Computed values

When tetragonal TiMn2As (space group I41/amd, #141) is calculated with PBE, the magnetic moment is 0.0 μB per atom.

We ran PBE on tetragonal LaMnCuGe2 (space group I-4m2, #119) and found that its formation enthalpy is -0.5 eV/atom.

When orthorhombic Pb2BiTaO6 (space group Amm2, #38) ((001) plane strained biaxially by +0.5%) is calculated with MACE-MPA-0 (machine-learned potential), the V/N is 18 Å³ per atom.

We ran PBE+D3(BJ) on hexagonal CaGa2 (space group P6/mmm, #191) and found that its computed E_gap is 0.0 eV.

We ran rev-vdW-DF2 on Ga4Cl7 (space group R-3m) (at 4 GPa) and found that its computed E_gap is 2.8 eV.

When NaMnAs (space group P4/nmm) (on the lattice of NaMnP) is calculated with AM05, the magnetic moment is 0.5 μB per atom.

Measurements on Al1.5Ga0.5O3 (alloy, R-3c) find a band gap of 7.88 eV (film, XPS energy-loss onset). We ran LDA on monoclinic ordered Al1.5Ga0.5O3 (space group Cm, #8) ((010) plane strained biaxially by +1.5%) and found that its computed lowest direct bandgap is 3.565 eV.

When monoclinic GeSi11 (space group Cm, #8) ((001) plane strained biaxially by -1.6%) is calculated with PBEsol, the strain energy is 6.087 meV per atom and the average of the two in-plane principal stresses (tension taken as positive) is -3.045 GPa.

When Eu2SrIrO6 (space group Fm-3m) is calculated with MACE-MPA-0 (machine-learned potential), the V/N is 15 Å³ per atom.

In experiments on Ag2O (Pn-3m), the volume is 17.50 Å³/atom (diffraction). We ran PET-OMAD-S (machine-learned potential) on cubic Ag2O (space group Pn-3m) and found that its V/N is 17 Å³ per atom.

We ran PET-MAD-S 1.6 (machine-learned potential) on smithsonite (zinc carbonate) (space group R-3c, #167) (+0.5% axial strain in the [1-100] direction) and found that its strain energy is 0.123 meV per atom and its uniaxial stress (tension positive) is 0.880 GPa.

We ran PBEsol on trigonal ordered Si0.5Sn0.5 (space group P3m1, #156) and found that its VRH shear modulus G is 35.92 GPa, its Young's modulus E in the Hill approximation is 90.21 GPa, its stiffness matrix element C11 is 113.8 GPa, its stiffness matrix element C12 is 39.64 GPa, its stiffness matrix element C13 is 28.15 GPa and its stiffness matrix element C33 is 134.7 GPa.

When tetragonal AgBiO2 (space group P4mm, #99) is calculated with SevenNet-l3i5+D3(BJ) (machine-learned potential), the lowest optical-branch frequency at the BZ center (negative for an imaginary mode) is 89.55 cm^-1.

We ran LDA on cubic niobium monocarbide (NbC) (space group Fm-3m, #225) (with the lattice vectors of HfC) and found that its electronic DOS in a window of about ±0.2 eV centered on the Fermi energy is 0.426 states/eV per atom and its mean Fermi velocity ⟨v_F⟩ is 7.229 10⁵ m/s.

When monoclinic SnSSe (space group Cm, #8) ((001) plane strained biaxially by -1%) is calculated with r2SCAN+D3(BJ), the V/N is 24 Å³ per atom.

When monoclinic Fe3P2O10 (space group C2/m, #12) (under uniaxial strain of +2% in the [100] direction, other dimensions fixed) is calculated with BLYP, the electronic DOS in a window of about ±0.4 eV centered on the Fermi energy is 0.304 states/eV per atom, the spin polarization near the Fermi level is -33.94 % and the largest atomic spin magnetic moment is 3.846 Bohr magnetons.

We ran PET-OMat-S (machine-learned potential) on GeSiS4 (space group I-4) (+3% uniaxial strain along [001]) and found that its V/N is 24 Å³ per atom.

We ran LAK on trigonal Sb2PCl (space group P3m1, #156) (6 GPa) and found that its electronic DOS in a window of about ±0.4 eV centered on the Fermi energy is 0.281 states/eV per atom.

When triclinic ordered AgGaSe0.5S1.5 (space group P1, #1) ((001) plane strained biaxially by +2.4%) is calculated with SevenNet-l3i5 (machine-learned potential) (remark: doubtful), the strain energy is 5.886 meV per atom and the average of the two in-plane principal stresses (tension taken as positive) is 1.655 GPa.

When cubic GdScFe4 (space group F-43m, #216) is calculated with SevenNet-0 (machine-learned potential), the bulk modulus B is 86 GPa.

When Mn3SnP (space group R-3m) is calculated with PBE, the formation enthalpy is 0.0 eV/atom.

In experiments on LiGaO2 (orthorhombic, point group mm2, Pna21), the density is 4.187 g/cm³ (single crystal). We ran PBE+D3(BJ) on tetragonal lithium gallate (LiGaO2) (space group P4mm, #99) and found that its crystal density is 3.513 g/cc, its average distance from each atom to its closest neighbor is 1.895 Å, its lattice parameter a is 3.782 Å, its cell length c is 3.592 Å and its average nearest-neighbor distance at the 4-coordinate Li site is 1.900 Å.

When tetragonal rubidium silver bismuth chloride (Rb2AgBiCl6) (space group P4/mmm, #123) is calculated with PET-MAD-S 1.6 (machine-learned potential), the bulk modulus B is 24 GPa.

When Hf4S7Se (space group P3m1) is calculated with r2SCAN+rVV10, the V/N is 23 Å³ per atom.